Calculated properties

DFT (r2SCAN) gives Fe7Al2 intermetallic (space group No. 164) (P = 10 GPa) a calculated band gap of 0.0 eV.

hybrid DFT (HSE06) predicts that the manganese cobalt silicide Mn5CoSi6 (space group No. 71) (remark: not the ground state) has a calculated band gap of 0.0 eV.

evGW0@r2SCAN gives ordered GaSe0.25S0.75 (space group No. 12) (C2/m site ordering, fraction of unlike pairs = 50%) a calculated band gap of 2.7 eV.

DFT (r2SCAN) predicts that IrCo2PdGa4 intermetallic (space group No. 5) has a calculated band gap of 0.0 eV.

DFT-PBEsol predicts that TiOF2 (space group No. 65) (at the lattice parameters of NbOF2) has a calculated band gap of 1.7 eV. Measurements on unstrained TiOF2 (cubic, Pm-3m) find a band gap of 2.97 eV (powder, UV-Vis diffuse reflectance).

DFT (r2SCAN) gives PtCo3Ga4 (space group R3) a calculated band gap of 0.0 eV.

TASK gives full-Heusler MnCo2Al (-1.5% (001) biaxial strain) a calculated band gap of 0.0 eV.

WC gives the strontium tin oxide SrSnO3 (space group No. 74) (P = 2.5 GPa) a calculated band gap of 1.7 eV. In experiments on SrSnO3 (Pnma) at ambient pressure, the band gap is 3.93 eV.

v2-sregTM predicts that Ti2Ag intermetallic (space group No. 69) has a calculated band gap of 0.0 eV.

DSH+SOC predicts that C12H14N2O2S4 (space group No. 14) has a calculated band gap of 3.5 eV.

hybrid DFT (HSE06) gives ThSi2-type YSi2 (space group I41/amd) (+1% biaxial strain in the (110) plane) a calculated band gap of 0.0 eV. In the lab, unstrained YSi2 (phase not stated) shows a band gap of 0 eV (metallic, no gap).

hybrid DFT (HSE06) gives Ni7AgCuSn3 intermetallic (space group No. 44) a calculated band gap of 0.0 eV.

DFT (r2SCAN) predicts that MgGaF5 (space group C2/c) (-3.6% biaxial strain in the (100) plane, other dimensions held) has a calculated band gap of 6.6 eV.

DFT (LDA) gives F (space group No. 14) a calculated band gap of 2.5 eV.

DFT-PBEsol predicts that Ti3Mo5 intermetallic (space group No. 123) has a calculated band gap of 0.0 eV.

hybrid DFT (HSE06) gives Hg2Be2SeTe3 (space group P3m1) (+0.8% biaxial strain in the (10-10) plane) a calculated band gap of 0.4 eV.

hybrid DFT (HSE06) gives YNiSb (space group F-43m) (+1.6% biaxial strain in the (001) plane) a calculated band gap of 0.3 eV.

hybrid DFT (HSE06) predicts that trirutile MgBi2O6 (+1% (001) biaxial strain) has a calculated band gap of 1.0 eV. Experimentally, unstrained MgBi2O6 (P42/mnm) has an optical gap of 1.8 eV (diffuse reflectance).

hybrid DFT (HSE06) gives ordered FePt2Se0.5S1.5 (space group No. 8) (remark: doubtful: the run may have ended in a false, metastable or unconverged electronic or spin state) a calculated band gap of 0.0 eV.

DFT (LDA) gives the iron cobalt silicide FeCoSi (space group No. 62) (+2.4% (010) biaxial strain) a calculated band gap of 0.0 eV.

WC predicts that Hf3In2 intermetallic (space group No. 166) (P = 2 GPa) has a calculated band gap of 0.0 eV.

DFT (r2SCAN) predicts that ordered Sn2CdS1.5Te1.5 (space group No. 156) has a calculated band gap of 0.0 eV.

hybrid DFT (HSE06) gives ordered CuGa0.5Al0.5Se2 (space group No. 39) (+2.4% (001) biaxial strain) a calculated band gap of 0.8 eV. In experiments on unstrained CuGa0.5Al0.5Se2 (alloy), the band gap is 2.21 eV (single crystal, 10 K, from A exciton series, wavelength-modulated reflectivity).

hybrid DFT (HSE06) predicts that the lithium yttrium scandium telluride Li2YScTe4 (space group No. 2) has a calculated band gap of 0.8 eV.